WMo3Se8 (P-6m2) (+0.5% biaxial strain in the (0001) plane) was studied in rev-vdW-DF2, where its unit cell dimension a equals 3.319 angstrom, its unit cell dimension c equals 26.02 angstrom, its mass density equals 7.383 g/cm3, its average nearest-neighbor distance equals 2.544 angstrom, its shortest Mo–X distance (X in the first shell) equals 2.543 angstrom and its longest Mo–X distance (X = first-shell neighbor) equals 2.543 angstrom.

In₂Mn₂O₇ (Fd-3m) (nonmagnetic calculation) was studied in PBEsol, where its unit cell dimension a equals 9.687 angstrom, its mass density equals 6.598 g/cm3 and its average nearest-neighbor distance equals 1.921 angstrom. In experiments on In2Mn2O7 (Fd-3m), a = 9.717 Å.

Ba2ZrTiO6 (P4mm) (-1.5% biaxial strain in the (001) plane) was studied in PBEsol, where its unit cell dimension a equals 5.648 angstrom, its unit cell dimension c equals 4.220 angstrom, its mass density equals 6.288 g/cm3, its average nearest-neighbor distance equals 2.118 angstrom, its shortest Zr–X distance (X in the first shell) equals 2.065 angstrom and its longest Zr–X distance (X = first-shell neighbor) equals 2.144 angstrom.

Within PBEsol, NaCu₃O₂ (R-3m) (at a pressure of 10 GPa) is found to have a unit cell dimension a of 5.891 angstrom, a unit cell dimension c of 7.738 angstrom, a mass density of 5.262 g/cm3, an average nearest-neighbor distance of 1.825 angstrom, a shortest Na–X distance (X in the first shell) of 2.061 angstrom and a longest Na–X distance (X = first-shell neighbor) of 2.061 angstrom.

W3MoSi8 (C2/m) (-3% biaxial strain in the (010) plane) was studied in PBEsol, where its unit cell dimension a equals 8.765 angstrom, its b equals 9.149 angstrom, its unit cell dimension c equals 4.382 angstrom, its mass density equals 9.504 g/cm3, its average nearest-neighbor distance equals 2.523 angstrom and its shortest Si–X distance (X in the first shell) equals 2.519 angstrom.

Within PBE, Na₂In₂S₃ (C2/m) ((010) in-plane biaxial strain of +0.8%) is found to have a unit cell dimension a of 6.996 angstrom, a b of 11.96 angstrom, a unit cell dimension c of 8.931 angstrom, a mass density of 3.419 g/cm3, an average nearest-neighbor distance of 2.688 angstrom and a shortest In–X distance (X in the first shell) of 2.539 angstrom.

Ce₂SnSiO₈ (I-4m2) ((110) in-plane biaxial strain of +2%) was studied in PBE, where its unit cell dimension a equals 7.154 angstrom, its unit cell dimension c equals 6.788 angstrom, its mass density equals 5.312 g/cm3, its average nearest-neighbor distance equals 1.895 angstrom, its shortest Ce–X distance (X in the first shell) equals 2.221 angstrom and its longest Ce–X distance (X = first-shell neighbor) equals 2.429 angstrom.

Within r2SCAN, In₅P₄As (R3m) is found to have a unit cell dimension a of 4.204 angstrom, a unit cell dimension c of 51.50 angstrom, a mass density of 4.886 g/cm3, an average nearest-neighbor distance of 2.564 angstrom, a shortest As–X distance (X in the first shell) of 2.605 angstrom and a longest As–X distance (X = first-shell neighbor) of 2.637 angstrom.

Within r2SCAN, TaNb2AsO10 (Pm) (at 12 GPa) is found to have a unit cell dimension a of 3.804 angstrom, a b of 3.685 angstrom, a unit cell dimension c of 12.50 angstrom, a mass density of 5.702 g/cm3, an average nearest-neighbor distance of 1.819 angstrom and a shortest Ta–X distance (X in the first shell) of 1.870 angstrom.

HfTi₅N₆ (C2/m) ((010) in-plane biaxial strain of -0.8%) was studied in LDA, where its unit cell dimension a equals 9.839 angstrom, its b equals 3.013 angstrom, its unit cell dimension c equals 8.399 angstrom, its mass density equals 7.400 g/cm3, its average nearest-neighbor distance equals 2.065 angstrom and its shortest Hf–X distance (X in the first shell) equals 2.144 angstrom.

zinc-blende AlAs (F-43m) was studied in PBEsol, where its unit cell dimension a equals 5.682 angstrom, its mass density equals 3.690 g/cm3 and its average nearest-neighbor distance equals 2.460 angstrom. In the lab, AlAs (F-43m) shows a = 5.66 Å (cubic, single crystal, 300 K) and a density of 3.7 g/cm³.

Within PBE, SbAgSn2In2 (P-6m2) is found to have a unit cell dimension a of 5.261 angstrom, a unit cell dimension c of 6.515 angstrom, a mass density of 7.409 g/cm3 and an average nearest-neighbor distance of 3.048 angstrom.

Within PBE, Li₂MnV₃O₈ (R3m) (uniaxial strain ε = -0.5% along [0001]) is found to have a unit cell dimension a of 5.801 angstrom, a unit cell dimension c of 14.74 angstrom, a mass density of 4.055 g/cm3, an average nearest-neighbor distance of 1.945 angstrom, a shortest V–X distance (X in the first shell) of 1.895 angstrom and a longest V–X distance (X = first-shell neighbor) of 2.066 angstrom.

V₂FeB₂ (Pmc2₁) was studied in PBE, where its unit cell dimension a equals 3.058 angstrom, its b equals 5.541 angstrom and its unit cell dimension c equals 5.561 angstrom.

PdNiSi₂ (Pmn2₁) was studied in LDA, where its unit cell dimension a equals 3.378 angstrom, its b equals 5.337 angstrom, its unit cell dimension c equals 5.783 angstrom, its mass density equals 7.048 g/cm3, its average nearest-neighbor distance equals 2.318 angstrom and its shortest Si–X distance (X in the first shell) equals 2.317 angstrom.

filled skutterudite LaFe₄Sb₁₂ ((111) in-plane biaxial strain of +1.5%) was studied in PBEsol, where its unit cell dimension a equals 9.117 angstrom, its mass density equals 7.996 g/cm3, its average nearest-neighbor distance equals 2.577 angstrom, its shortest Fe–X distance (X in the first shell) equals 2.523 angstrom, its longest Fe–X distance (X = first-shell neighbor) equals 2.540 angstrom and its strain perpendicular to the (111) plane equals -1.155 %. In experiments on unstrained LaFe4Sb12 (filled skutterudite, Im-3), a = 9.139 Å.